Computed values

Crystal, Symmetry, System, observed, Functional, Remark, Result
Hf₂ZrSe₆, -, freestanding sheet, -, LAK, -, conduction band minimum below the vacuum level 4.89 eV
Zr₅Te₄(001) slab, I4/m, 7.6 Å film, -, HISS, -, work function 3.60 eV
RuRh5Al6, Immm, -, -, r²SCAN, -, unit-cell parameter a 4.207 angstrom; unit-cell parameter b 5.955 angstrom; unit-cell edge length c 12.62 angstrom
In₄NAs₂Sb, R3m, "neutral antimony on the indium site (Sb_In) (next to 1 As and 3 N), 32-atom cell, from the pure elements", -, BEEF-vdW, doubtful: it includes the strain energy of another functional's geometry, energy of formation 0.86 eV
AgNCO, Cmcm, "substitutional zinc on the silver site (Zn_Ag), 25% Zn", undoped AgNCO (Cmcm): optical gap = 4.0 eV (optical), HSE06+D3(BJ), -, calculated largest eigenvalue gap in the neighborhood of the Fermi level 2.143 eV; calculated electronic gap between occupied and empty levels 0.000 eV
Fe5Ni7, Cmmm, -, -, HSE06, doubtful: it includes the strain energy of another functional's geometry, formation energy from the elements -0.07 eV per atom
GeO₂ (germanium oxide), Pnma, "(100) surface, 4.8 Å film", "bulk GeO2 (rutile, P42/mnm): band gap = 4.68 eV (10 K, optical absorption)", HSE06, -, calculated smallest direct gap 4.602 eV
CaCu₂O₃, Pmmn, "substitutional magnesium on the copper site (Mg_Cu), 1 in 16", -, PBEsol, -, substitution energy E_sub -3.52 eV